PBEsol gives TaPb2ScO6 (space group Pmm2) (+2% equibiaxial strain in (001)) a theoretical direct band gap of 2.480 eV.

In experiments on unstrained MgGeO3 (Pbca), the optical gap is 5.68 eV (polycrystal, 295 K, diffuse reflectance). LDA gives orthorhombic perovskite magnesium metagermanate (-0.5% equibiaxial strain in (001)) a theoretical direct band gap of 3.148 eV.

PBEsol predicts that Al2GaInO6 (space group Cm) has a theoretical direct band gap of 2.978 eV.

AM05 predicts that Zn2Mg3O5 (space group R-3m) (strained +2.25% in shear between [1-100] and [11-20]) has a theoretical direct band gap of 2.369 eV.